First-principles data

| compound | space group | case | functional | remark | result | lab value |
|---|---|---|---|---|---|---|
| hafnium manganese phosphide HfMnP | P-62m, no. 189 | - | r²SCAN | the magnetic order is undecided | maximum magnetic moment on an individual atom 2.60 μ_B; saturation magnetic polarisation J_s 0.00 T; modulus of the electron spin polarization P(E_F) 0.00 %; E(lowest non-FM order) − E(FM) -94.6 meV per magnetic atom | HfMnP (orthorhombic TiNiSi-type, Pnma): saturation moment per atom 0.6667 μB (2 K, magnetometry) |
| molybdenum aluminum boride Mo2AlB2 | I-4m2, no. 119 | (0 0 1) face, slab: large | BEEF-vdW, on RPBE's structures | - | ΔE_CO* (BEEF-vdW) -1.51 eV | - |
| AcO(NO3) | P-62c, no. 190 | - | r²SCAN | - | modulus of elasticity in shear 33 GPa; modulus of elasticity 85 GPa | - |
| aluminum ruthenium oxide Al3RuO6 | C2, no. 5 | - | r²SCAN | - | modulus of elasticity in shear 149 GPa; modulus of elasticity 374 GPa | - |
| magnesium nickel rhodium arsenide Mg2NiRhAs2 | Pmn21, no. 31 | V_Mg[0], in the magnesium-rich limit | r²SCAN | - | formation energy E_f 0.90 eV | - |
| Ba3VSe5 | I4/mcm | - | r2SCAN+D4 | - | density 5.22 g/cm^3; energy above the lowest-energy combination of other phases 11 meV per atom | - |
| L21 Ni2TiGa | - | - | r²SCAN | - | magnetic moment per atom 0.00 Bohr magnetons per atom | - |
| gadolinium gallium telluride Gd4GaTe3 | P2/c, no. 13 | - | r²SCAN | - | incompressibility 57 GPa | - |
| rubidium aluminum selenide RbAlSe2 | C2/c, no. 15 | - | r2SCAN+rVV10 | - | density 3.65 g/cm^3; energy above the lowest-energy combination of other phases 21 meV per atom; cohesive energy per atom 3.83 eV atom⁻¹ | - |
| yttrium germanide Y15Ge32 | P321, no. 150 | - | r²SCAN | - | formation energy -0.61 eV atom⁻¹ | - |
| Sr16Bi8Sc6InRhO48 | P-1, no. 2 | - | r2SCANh | - | V/N 13.7 A^3/atom | - |
| BaAg2SiS4 | I222, no. 23 | (1 0 1) face | r2SCAN+rVV10 | - | surface energy per unit area 0.64 J/m^2 | - |